{"compound": "LiLaSn2O6", "space_group": "Pmm2", "method": "LAK", "remark": "doubtful", "hole eff. mass (directional harmonic avg.) [m0]": 1.937}
{"compound": "Cd4As2Se", "space_group": "P-6m2", "method": "revTPSS", "average DOS within approximately ±0.2 eV of the Fermi level [states/eV per atom]": 0.078}
{"compound": "Co2NiSi6", "space_group": "C2/m", "system": "C2/m order", "method": "DFT (PBEsol)", "mass per unit volume [g/cm³]": 5.056, "average nearest-neighbor distance [Å]": 2.294, "a-axis length [Å]": 6.522, "b-axis length [Å]": 11.28, "c-axis length [Å]": 6.535, "interaxial angle β in the conventional cell [°]": 109.4}
{"compound": "Ca3AsSb", "space_group": "Pmm2", "system": "biaxially strained by +2% in the (001) plane, cell otherwise fixed", "method": "DFT (PBE)", "strain energy [meV atom⁻¹]": 6.150, "avg. in-plane stress (+ = tension) [GPa]": 1.339}
{"compound": "CoPt2NiAl4", "space_group": "Pm", "method": "MACE-MPA-0 (machine-learned potential)", "remark": "without LO-TO splitting", "highest phonon wavenumber at q = 0 (without LO–TO splitting) [cm-1]": 354}
{"compound": "La2RuAlO6", "space_group": "P4/mmm", "method": "r2SCAN+rVV10", "calculated E_gap [eV]": 0.0}
{"compound": "Mn3Co3Pt2", "space_group": "P4mm", "method": "PET-OMat-S (machine-learned potential)", "remark": "not the ground state", "min. optical phonon freq. at Γ (imag. as negative) [cm-1]": 90.31}
{"compound": "sodium yttrium fluoride (NaYF4)", "space_group": "R-3m", "system": "constrained to the NaScF4 lattice", "method": "DFT (PBEsol)", "average nearest-neighbor distance [Å]": 2.194, "Y-site bond length averaged over the 8 nearest neighbours [Å]": 2.203}
{"compound": "titanium nitride (TiN)", "space_group": "Fm-3m", "system": "constrained to the ZrN lattice", "method": "PW91", "remark": "without LO-TO splitting", "highest phonon wavenumber at q = 0 (without LO–TO splitting) [cm-1]": 250}
{"compound": "α-gallium nitride", "observed": "volume = 11.52 Å³/atom (diffraction)", "method": "PET-OMat-S+D3(BJ) (machine-learned potential)", "average volume per atom [A^3/atom]": 12}
{"compound": "Tl6FeO4", "space_group": "P6_3mc", "method": "PBE+U", "formation enthalpy [eV atom⁻¹]": -0.9}
{"compound": "TaVMoC2", "space_group": "R3m", "system": "+1.5% uniaxial strain along [1-100]", "method": "PET-OMat-S (machine-learned potential)", "strain energy [meV atom⁻¹]": 2.796, "uniaxial stress (tension positive) [GPa]": 5.077}
{"compound": "Sn2GeSi", "space_group": "Pm", "system": "uniaxial strain ∥ [001]: -1%", "method": "DFT (PBE)", "a-axis length [Å]": 7.514, "b-axis length [Å]": 4.331, "c-axis length [Å]": 14.04, "mass per unit volume [g/cm³]": 4.917, "average nearest-neighbor distance [Å]": 2.557, "shortest center-to-vertex distance in the Ge coordination polyhedron [Å]": 2.477}
{"compound": "NaAuH2O2", "space_group": "Pm", "method": "DFT (PBEsol)", "mass per unit volume [g/cm³]": 6.530, "average nearest-neighbor distance [Å]": 1.446, "a-axis length [Å]": 3.124, "b-axis length [Å]": 3.591, "c-axis length [Å]": 5.884, "interaxial angle β in the conventional cell [°]": 102.0}
{"compound": "LaCrGe3", "space_group": "P63/mmc", "system": "no spin", "observed": "LaCrGe3 (hexagonal, P63/mmc): band gap = 0 eV (metallic, no gap)", "method": "DFT (PBE)", "calculated E_gap [eV]": 0.0}
{"compound": "CdHgI4", "space_group": "P-4m2", "method": "HSEsol", "calculated E_gap [eV]": 2.3}